Calculated properties

Q: What does PBE give for AlAg<sub>2</sub>Li (P4/mmm) (+1% biaxial strain in the (001) plane)?
A: The lowest optical phonon at the zone centre (negative if imaginary) is 80.10 cm⁻¹.

Q: What does HSE06@PBE give for PtSnS<sub>4</sub> (P2/m) (-1.5% biaxial strain in the (001) plane) (remark: doubtful: the k-points may have missed a band edge, or a crossing of bands)?
A: The theoretical band gap is 1.2 eV.

Q: What does PBEsol give for FePd3 (Pm-3m) (on the lattice of FeNi3)?
A: The density of states at the Fermi level is 1.094 states/eV per atom, the mean Fermi velocity is 2.819 10⁵ m/s, the spin polarisation near the Fermi level is -58.85 % and the largest spin moment on one atom is 2.760 μB.
As measured, unstrained FePd3 (ordered, Pm-3m) has an ordered moment of 3.1 μB (for Fe).

Task: estimate the r²SCAN result for Ga<sub>2</sub>BAs<sub>3</sub> (P3m1) (-1% biaxial strain in the (0001) plane).
Answer: lowest optical phonon at the zone centre (negative if imaginary) 59.81 cm⁻¹

Q: What does PBEsol give for CuSn3 (C2/m)?
A: The shortest distance from Cu to its first shell of neighbours is 2.678 Å and the longest distance from Cu to its first shell of neighbours is 2.687 Å.

Q: What does PBEsol give for BN (F-43m)?
A: The static permittivity is 7.
When it is measured, the static permittivity is 7.1 (300 K, infrared reflectivity).

Task: estimate the PBEsol result for MgPd (R-3m).
Answer: transverse speed of sound in a polycrystal 2.123 km/s and elastic Debye temperature 282.1 K

Q: What does r2SCAN+SOC give for AlTh<sub>2</sub>H<sub>4</sub> (I4/mcm)?
A: The volume is 14 Å³ per atom.

Q: What does PBEsol give for AlSc<sub>5</sub>N<sub>6</sub> (C2/m)?
A: The volume is 11 Å³ per atom.

Q: What does LDA give for GaCsSeTe (Pmm2) (remark: doubtful: it includes the strain energy of another functional's geometry)?
A: The energy of formation is -0.6 eV per atom.

Task: estimate the r2SCAN+D3(BJ)-ATM result for smithsonite (ZnCO3) (R-3c).
Answer: static permittivity 9
In experiments on it, the static permittivity is 9.58 (powder, coaxial line at 900 MHz).

Task: estimate the PBEsol result for SrZn2Sb2 (P-3m1) (+3% uniaxial strain along [11-20]) (remark: doubtful).
Answer: density of states within about 0.2 eV of the Fermi level 0.060 states/eV per atom